First-principles data

With LAK, we obtain for Cu3SbSe3 (Pnma) a cell length a of 8.127 Å, a unit-cell edge length b of 10.742 Å and a unit-cell parameter c of 7.233 Å. Experimentally, Cu3SbSe3 (Pnma) has a = 7.981, b = 10.604, c = 6.834 Å (powder, X-ray diffraction, on the paper's own axes). With vdW-DF2, we obtain for marcasite-type chromium diantimonide a cell length a of 6.161 Å, a unit-cell edge length b of 7.158 Å and a unit-cell parameter c of 3.553 Å. Experimentally, it has a = 6.028, b = 6.874, c = 3.272 Å (powder, on the paper's own axes).